First-principles data

crystal & symmetry & case & method & result & measured \\
\hline
CaF2 & P42/mnm & - & DFT (PBEsol) & mean atomic volume 15.7 A^3/atom & CaF2 (Fm-3m): volume 13.50 Å³/atom (100 K, diffraction) \\
GeIn$_2$Te$_4$ & R$\bar{3}$m & cell parameters taken from GeBi$_2$Te$_4$ & r²SCAN+rVV10 & average nearest-neighbor distance ⟨d$_{NN}$⟩ 2.933 Å; mean In-site bond distance (CN = 6) 3.051 Å & - \\